Within DFT (PBEsol), Hf2N2O [Cm] is found to have an atomic volume of 11.6 Å^3/atom.
Within DFT (LDA), TlAl7 [R-3m] is found to have an atomic volume of 17.7 Å^3/atom.
Within GFN1-xTB (tight binding), Nb3MoS2Se6 [P3m1] (remark: doubtful: it relaxed to a cell whose proportions differ from the given one's by over 8%) is found to have an atomic volume of 17.7 Å^3/atom.
TiO2 [P3_221] (-1.2% isotropic strain within the (11-20) plane) was studied in Buckingham (force field), where its atomic volume equals 21.3 Å^3/atom. In experiments on unstrained TiO2 (P42/mnm), the volume is 10.38 Å³/atom (diffraction).
Within DFT (PBEsol), Ni3Ag3Sb2 [P4mm] is found to have an atomic volume of 15.6 Å^3/atom.
Sr2GaTaO6 [I4/m] (uniaxial strain ε = -1% along [001]) was studied in PET-OMat-S (machine-learned potential), where its atomic volume equals 12.6 Å^3/atom. Measurements on unstrained Sr2GaTaO6 (I4/m) find a volume of 12.27 Å³/atom (298 K, diffraction).
Within r2SCAN+D4, ordered CdS0.5Se0.5 [P3m1] (uniaxial strain ε = +1.5% along [0001]) is found to have an atomic volume of 27.0 Å^3/atom.
Within DFT (PBE), ZrO2 [P4_2/nmc] (-2.4% isotropic strain within the (110) plane) is found to have an atomic volume of 11.1 Å^3/atom. In the lab, unstrained ZrO2 (P42/nmc) shows a volume of 11.13 Å³/atom (diffraction).
Within PET-MAD-S 1.6 (machine-learned potential), ZrBeSi [P6_3/mmc] (-2% isotropic strain within the (11-20) plane) is found to have an atomic volume of 14.1 Å^3/atom.
C36 NbCo2 [P6_3/mmc] was studied in DFT (r2SCAN), where its atomic volume equals 12.4 Å^3/atom. In experiments on NbCo2 (Fd-3m), the volume is 12.95 Å³/atom (diffraction).
HfSi [Cmmm] was studied in DFT (PBE), where its atomic volume equals 17.7 Å^3/atom. Measurements on HfSi (Pnma) find a volume of 16.97 Å³/atom (diffraction).
Within MACE-MPA-0+D3(BJ) (machine-learned potential), ordered Ge1.5Si1.5N4 [R3] (-3.6% isotropic strain within the (0001) plane) is found to have an atomic volume of 10.0 Å^3/atom.